crystal, symmetry, system, method, remark, result, experimental value
CdAg2SiSe3Te, "Cm, no. 8", at 0.5 GPa, PBEsol, doubtful: the gap is so narrow that the bands may be inverted, hole mass (harmonic mean over directions) 0.770 m_e, -
C4H10Br2CuN10, "P-1, no. 2", -, rVV10, -, volume 10.8 Å³ per atom, "volume = 11.06 Å³/atom (295 K, diffraction)"
Zn6Ca2SiGe, "Amm2, no. 38", -, optB88-vdW, -, density of states within about 0.2 eV of the Fermi level 0.271 states/eV per atom, -
TiNiSi-type PtTiGe, -, -2.25% (001) biaxial strain, rVV10, -, calculated band gap 0.00 eV, -
eta-AuSn4, Ccce, +2.4% uniaxial strain along [100], r2SCAN, -, "density of states within about 0.2 eV of the Fermi level 0.423 states/eV per atom; uniaxial stress, positive in tension 1.141 GPa", -
Hf4WN4, I4/m, +3.6% biaxial strain in the (100) plane, LDA, -, density of states within about 0.2 eV of the Fermi level 0.220 states/eV per atom, -
orthorhombic FeSi2, -, -1.5% (100) biaxial strain, TASK, -, hole mass (harmonic mean over directions) 0.906 m_e, unstrained FeSi2 (Cmce): hole mass = 0.9 m_e (multi-band fit to Udono's measured conductivity)
In2O3, "C2/m, no. 12", -, PBEsol+D3(BJ), -, hole mass (harmonic mean over directions) 1.208 m_e, -
WCaF6, "Fm-3m, no. 225", -, r²SCAN-L, -, density of states within about 0.2 eV of the Fermi level 1.897 states/eV per atom, -
CSe2, P42/mnm, -, rVV10, doubtful, hole mass (harmonic mean over directions) 0.950 m_e, -
LiICl2, "P6_3/mmc, no. 194", -, PBEsol, -, calculated smallest direct gap 0.713 eV, -
WMo5Al2, P-4m2, -, HSE06, -, volume 14.9 Å³ per atom, -
TiZrPb2O6, "Pmm2, no. 25", +1.5% (001) biaxial strain, PBEsol, -, "energy relative to the unstrained cell 3.541 meV/atom; mean in-plane stress, positive in tension 3.003 GPa", -
MoSnSe4, "Cm, no. 8", at 8 GPa, MVS, -, density of states within about 0.2 eV of the Fermi level 0.319 states/eV per atom, -
CuBa2Si2O7, "P-42_1m, no. 113", -, HSE06, -, lattice constant a 8.316 Å; lattice constant c 5.308 Å; density 4.581 g/cm³; mean distance to the nearest neighbour 1.819 Å; shortest distance from O to its first shell of neighbours 1.602 Å; longest distance from O to its first shell of neighbours 1.674 Å, "a = 8.284, c = 5.313 Å (diffraction)"
Nb2O5, "P-1, no. 2", at 16 GPa, r²SCAN+D3(BJ), -, mean electron mass 1.27 electron masses, Nb2O5 (phase not stated) at ambient pressure: electron mass = 3 m_e (density-of-states)
MnB2, "P6/mmm, no. 191", uniaxial strain ε = -1.2% along [0001], rVV10+SOC, -, "density of states within about 0.4 eV of the Fermi level 0.285 states/eV per atom; largest spin moment on one atom 2.082 μB; largest orbital moment on one atom, in size 0.008 μB", "unstrained MnB2 (P6/mmm): ordered moment = 2.6 μB (powder, for Mn, neutron diffraction)"
Fe2SrBa3Se9, "P3m1, no. 156", -, r2SCAN, not the ground state, bulk modulus 38 GPa, -
Al2CuPt2CoTi2, "P-4m2, no. 115", -, TM, not the ground state; doubtful: it includes the strain energy of another functional's geometry, energy of formation -0.73 eV per atom, -
PtRhScMg, "P-42m, no. 111", -, r2SCAN, -, volume 16.0 Å³ per atom, -
BaB2HfO6, R-3, -, HSE06, -, calculated band gap 6.65 eV, -
BiAuCs2, "Cmcm, no. 63", -3% (100) biaxial strain, M11, -, calculated smallest direct gap 5.238 eV, -
Hg7CdS5Se3, "P3m1, no. 156", -, Stillinger-Weber (force field), -, shear modulus (Hill average) 23.59 GPa; Young's modulus (Hill average) 62.66 GPa; elastic constant C11 94.31 GPa; elastic constant C12 46.14 GPa; elastic constant C13 41.88 GPa; elastic constant C33 98.68 GPa, -
Ni2PdFe2Mn, "P4mm, no. 99", -, HSE06, doubtful: it relaxed to a cell whose proportions differ from the given one's by over 8%, density of states within about 0.2 eV of the Fermi level 0.160 states/eV per atom; spin polarisation near the Fermi level 45.74 %; largest spin moment on one atom 4.333 μB, -